DFT results

CoPt<sub>5</sub> in C2/m by PET-OMat-S (machine-learned potential) => volume 15.0 Å3/atom
HfZr<sub>2</sub>Ti<sub>2</sub>O<sub>10</sub> in R3m by r²SCAN => volume 10.2 Å3/atom
TiRh<sub>4</sub>Zn<sub>2</sub>Ge in P4/mmm, +2% (001) biaxial strain by GGA-PBEsol => volume 13.6 Å3/atom
Ti<sub>4</sub>SeTe<sub>7</sub> in P3m1 by rev-vdW-DF2 => volume 26.7 Å3/atom
MoTiCSi in R3m by PET-OMat-S (machine-learned potential) => volume 13.0 Å3/atom
Cu<sub>4</sub>HfZrSe<sub>6</sub> in Pm, ε_[010] = -1.6%, uniaxial by r2SCAN+D3(BJ) => volume 21.2 Å3/atom
MnFe6Co in P4/mmm by MEAM (force field) => volume 11.7 Å3/atom
Pb<sub>4</sub>SnSTe<sub>4</sub> in I4/mmm by GGA-PBEsol => volume 31.7 Å3/atom
TaSn<sub>2</sub>PtSe<sub>8</sub> in P3m1 by r2SCAN+rVV10 => volume 24.2 Å3/atom
AlGa<sub>3</sub>O<sub>6</sub> in R3, +3% (0001) biaxial strain by GFN1-xTB (tight binding) => volume 10.7 Å3/atom
LiHg2GaTe4 in I-42m by r²SCAN => volume 32.7 Å3/atom
dimorphite (As4S3) in Pnma, at 1 GPa by r2SCAN+D3(BJ) => volume 24.6 Å3/atom [experiment: As4S3 (Pnma) at ambient pressure: volume = 26.28 Å³/atom (diffraction)]